Simulation summary

crystal, space group, case, method, volume [Å³/atom], measured
ferroelectric lithium metatantalate, -, -, LDA, 10.2, volume 10.56 Å³/atom (diffraction)
orthorhombic TiMgGeO5, "Amm2, orthorhombic", +4.5% biaxial strain in the (100) plane, PET-OMat-S (machine-learned potential), 12.1, -